{"formula": "SrCu2O2", "sg": "I41/amd, no. 141", "case": "+1.5% biaxial strain in the (110) plane", "lab value": "SrCu2O2 (I41/amd): band gap 3.2 eV (p-type)", "xc": "GLLB-SC", "calculated energy band gap [eV]": 3.3}
{"formula": "HfNi4S4", "sg": "I-42m, no. 121", "xc": "MS0", "calculated energy band gap [eV]": 0.0}
{"formula": "Pd4Cd3", "sg": "R-3, no. 148", "xc": "PBEsol", "remark": "doubtful: the cell is unstable against strain in DFT", "elastic stiffness constant C11 [GPa]": 223.6, "elastic stiffness constant C12 [GPa]": 119.7, "elastic stiffness constant C13 [GPa]": 89.30, "elastic stiffness constant C33 [GPa]": 256.0, "elastic stiffness constant C44 [GPa]": 18.08}
{"formula": "GaScO3", "sg": "Cmcm, no. 63", "xc": "PBEsol", "mass per unit volume [g/cc]": 5.583, "⟨dNN⟩ [angstrom]": 2.003, "cell parameter a [angstrom]": 2.936, "cell length b [angstrom]": 9.516, "cell length c [angstrom]": 6.927, "⟨d⟩ from the Sc site to its 6 NNs [angstrom]": 2.191}
{"formula": "MoRuCoAl", "sg": "Pmmm", "xc": "BEEF-vdW", "orbital moment of the most magnetic element [μ_B]": 0.060}
{"formula": "Mn2Ir2Co2GaSi", "sg": "P-4m2", "xc": "PBEsol", "net magnetic moment μ [μB per atom]": 1.1}
{"formula": "SnC2N2S2", "sg": "P-1, no. 2", "lab value": "volume 19.85 Å³/atom (diffraction)", "xc": "r²SCAN+rVV10", "average volume per atom [A^3/atom]": 19}
{"formula": "Ni8Ag", "sg": "I4/mmm", "xc": "r2SCAN", "remark": "doubtful: it includes the strain energy of another functional's geometry", "enthalpy of formation [eV per atom]": 0.1}
{"formula": "K2PbBr6", "sg": "I4/m", "xc": "r2SCAN", "absorption edge at α = 10 μm⁻¹ [eV]": 1.566, "reflectivity R(λ = 589 nm) [%]": 14.98, "n at 589 nm": 1.693, "imaginary part of the refractive index at 589 nm": 0.844, "n at 193 nm": 2.406, "imaginary part of the refractive index at 193 nm": 0.878}
{"formula": "ordered SrS0.8Se0.2", "sg": "C2/m, no. 12", "xc": "HSE06", "average volume per atom [A^3/atom]": 28}
{"formula": "SnTaMoS6", "sg": "P3m1", "case": "at 4.5 GPa", "xc": "rev-vdW-DF2", "electronic density of states near the Fermi level (within about 0.2 eV) [states/eV per atom]": 0.322}
{"formula": "MgAu2SnS4", "sg": "P-42m, no. 111", "xc": "HSE06", "calculated smallest valence-to-conduction band gap at the same k-point [eV]": 0.666, "reciprocal of the direction-averaged inverse hole effective mass [m_e]": 0.292}
{"formula": "C6H3I3", "sg": "P212121, no. 19", "case": "at 3 GPa", "xc": "r2SCAN", "reciprocal of the direction-averaged inverse hole effective mass [m_e]": 1.174}
{"formula": "GdY3Sc4O12", "sg": "Pm", "xc": "r2SCAN", "enthalpy of formation [eV per atom]": -3.9}
{"formula": "CsGdS2", "sg": "R-3m", "xc": "HSE06", "net magnetic moment μ [μB per atom]": 1.8}
{"formula": "NbMoS4", "case": "sheet", "xc": "PBEsol", "vacuum work function [eV]": 6.0}